1. a-HfO2 with an OH site density of 6.7 sites/nm², acetylacetone (enol) adsorbed, simulation cell cross-section 1.19 nm²: ωB97M-V//r2SCAN+rVV10 (remark: not checked against measurements; one patch of a glass that a learned potential made) molecular adsorption energy (negative if bound) -1.52 eV
2. amorphous mixed oxide of indium, gallium and zinc in the atomic proportions 2:2:1, O atom (bonded to 1 In, 1 Ga and 1 Zn; 2.74 Å from the defect) at interstitial H (charge +1; as a hydroxyl; nearest metals Ga at 2.3 Å, Ga at 2.5 Å, Zn at 2.6 Å, In at 2.7 Å and Zn at 3.2 Å): r2SCAN (remark: not checked against measurements; a learned potential made the glass; without the cell's charged background, about 0.2 eV higher per unit of positive charge; with the core hole its sign may differ) initial-state O 1s binding-energy shift (relative to its element's mean in the defect-free film) -0.31 eV, initial-state O 1s binding-energy shift (relative to the same atom without the defect) 0.09 eV
3. Mg at the Σ11 (113)[1-10] STGB in fcc Cu, on Cu sites, solute coverage 4.72 atoms/nm²: LAK + Landauer transport (remark: the same calculation in r2SCAN missed its lab check on pure metals' clean boundaries; may not be converged) specific resistance added to the clean boundary's 0.0477 fΩ m², specific resistance 0.115 fΩ m², mean electron reflection probability 11.5 %, Landauer conductance per area 1.002 ×10¹⁵ S/m²
4. native oxide of Co metal (wurtzite CoO(0001) model, 5.7 bridging OH groups per nm²), tetraisopropoxohafnium adsorbed, 10 Pa gas pressure, 1.40 nm² cell: transition-state theory on optB88-vdW//r2SCAN+rVV10 (remark: not checked against measurements; includes a rearrangement of the surface; this method nearly closes the oxide's gap) log10 of the equilibrium fractional coverage by the intact molecule, ignoring reactions (250 °C) 0.0
5. Heusler YAu2In (Fm-3m): r2SCAN lattice constant a 6.952 Å [experiment: a = 6.893 Å]
6. amorphous mixed oxide of indium, gallium and zinc in the atomic proportions 5:1:6, 12 O atoms (those within 4 Å of the defect) at an O vacancy (charge +2; the missing O was bonded to 2 In and 2 Zn; nearest metals In at 2.5 Å, Zn at 2.6 Å, Zn at 2.6 Å, Zn at 2.6 Å and In at 2.7 Å): r2SCAN (remark: not checked against measurements; a learned potential made the glass; without the cell's charged background, about 0.2 eV higher per unit of positive charge) mean initial-state O 1s binding-energy shift (relative to the same atoms without the defect) 0.27 eV
7. Al2O3 (amorphous, 7.2 surface OH per nm²), surface Al atom (bonded to 4 O, and to Br of the adsorbate; 1.4 Å below the adsorbate-free surface's top heavy atom) beside reacted SiBr4 (split into Br3HOSi (with OH from the slab, with no bond to the surface) and Br (on Al)), adsorbed at an areal density of 0.90/nm²: HSE06 ΔSCF on r2SCAN+rVV10 geometries (remark: its lab check passed, but had no case like this; one small patch, and a learned potential made the glass; the surface is metastable, as it has a lower form; its calibration, in a metal, may not carry over; other products may be lower) core-level Al 2p3/2 binding energy (from the vacuum level of the adsorbate-free surface, calibrated to one measured line) 79.70 eV
8. InGaZnO4 quenched into the amorphous state at 3 K ps⁻¹, In atom (bonded to 5 O; 3.73 Å from the defect) at interstitial H (charge -1; as H on metal; nearest metals Zn at 1.6 Å, Zn at 1.8 Å, Ga at 3.0 Å, Zn at 3.4 Å and Zn at 3.4 Å): r2SCAN (remark: not checked against measurements; a learned potential made the glass; usually not the lowest form at this charge; includes a lasting rearrangement of the glass; without the cell's charged background, about 0.2 eV higher per unit of positive charge; with the core hole its sign may differ) initial-state In 1s binding-energy shift (relative to its element's mean in the defect-free film) 0.06 eV, initial-state In 1s binding-energy shift (relative to the same atom without the defect) 0.06 eV
9. amorphous SiO2 with 4.1 OH per nm², Si atom (in C2H7NSi; bonded to H and N, and to 2 O of the surface) of the adsorbed product of the step O-H* + O-SiH(NMe2)2* → (O)2SiH(NMe2)* + HNMe2 (earlier: SiH(NMe2)3 binds at O-H and loses NMe2 as HNMe2), coverage 0.69 per nm²: r2SCAN on r2SCAN+rVV10 geometries (remark: one small patch, and a learned potential made the glass; the surface is metastable, as it has a lower form; the product may have lower forms) Bader charge of Si (ground state) 3.06 e, Bader charge of Si (with the core hole, counting its charge) 2.96 e, adsorbate's gain of Bader electrons with the core hole (which overstates the charge transfer) 0.37
10. clean Ru(0001), C atom (bonded to 2 H and 2 C; one of 2 alike) of intact adsorbed trimethyl(pyrrolidino)silane, adsorbed at an areal density of 0.99/nm²: r2SCAN on r2SCAN+rVV10 geometries (remark: the hole is probably overscreened in this small cell) Bader charge of C (with the core hole, counting its charge) -1.09 e, adsorbate's gain of Bader electrons with the core hole (which overstates the charge transfer) 0.43
11. the reaction RhH(PF3)4(g) + 1/2 Si2H6(g) → RhSi(s) + 4 PF3(g) + 2 H2(g): r2SCAN+rVV10//rev-vdW-DF2 (remark: this method missed its lab check, putting depositions too far uphill) electronic reaction energy 0.84 eV, reaction free energy with each gas at 1 bar (200 °C) -2.46 eV, reaction free energy with each gas at 1 bar (300 °C) -3.08 eV, reaction free energy with each gas at 1 bar (400 °C) -3.69 eV
12. Ta(NH2)Cl2 adsorbed on the N-terminated (10-11) surface of ε-TaN: RPBE//rev-vdW-DF2 (remark: the same calculation in rev-vdW-DF2 missed its lab check) formation energy (against Ta(s), HCl(g), NH3(g) and H2(g)) -3.99 eV
13. AlB2 (P6/mmm), r2SCAN structure: PBEsol ballistic conductance per area (across the (0001) plane) 1.03 ×10¹⁵ S/m², ballistic conductance per area (across the (10-10) plane) 0.769 ×10¹⁵ S/m², ballistic conductance per area (across the (11-20) plane) 0.732 ×10¹⁵ S/m², ballistic conductance per area (across the (10-11) plane) 0.843 ×10¹⁵ S/m²
14. ionization of aqueous C2H4O2 to C2H3O2⁻ and H⁺, ligand, in any protonation state: acetate: r2SCAN-D4/SMD//B3LYP-D4 with 12 explicit outer waters (remark: the method's mean absolute error on like measurements is 2.0 log units) pKa at 25 °C 2.4
15. amorphous In-Ga-Zn oxide (In:Ga:Zn = 1:1:2), O atom (bonded to 1 Ga and 2 Zn; 3.30 Å from the defect) at an O vacancy holding one H (charge +1; as H on metal; the missing O was bonded to 1 In, 1 Ga and 2 Zn; nearest metals Zn at 1.9 Å, Zn at 1.9 Å, In at 2.3 Å, Ga at 2.9 Å and Ga at 3.6 Å): r2SCAN (remark: not checked against measurements; a learned potential made the glass; without the cell's charged background, about 0.2 eV higher per unit of positive charge; with the core hole its sign may differ) initial-state O 1s binding-energy shift (relative to its element's mean in the defect-free film) 0.06 eV, initial-state O 1s binding-energy shift (relative to the same atom without the defect) -0.12 eV
16. adlayer of hfac on Ir(211), 1.82 nm² cell, hfac: hexafluoroacetylacetonate: RPBE//rev-vdW-DF2 (remark: not checked against measurements) mean formation energy per adsorbate (0.5 per nm², against H2O(g), CH4(g), HF(g) and H2(g)) 10.65 eV, mean formation energy per adsorbate (1.1 per nm², against H2O(g), CH4(g), HF(g) and H2(g)) 10.67 eV, mean formation energy per adsorbate (1.6 per nm², against H2O(g), CH4(g), HF(g) and H2(g)) 10.92 eV, mean formation energy per adsorbate (2.2 per nm², against H2O(g), CH4(g), HF(g) and H2(g)) 11.17 eV, mean formation energy per adsorbate (2.7 per nm², against H2O(g), CH4(g), HF(g) and H2(g)) 11.61 eV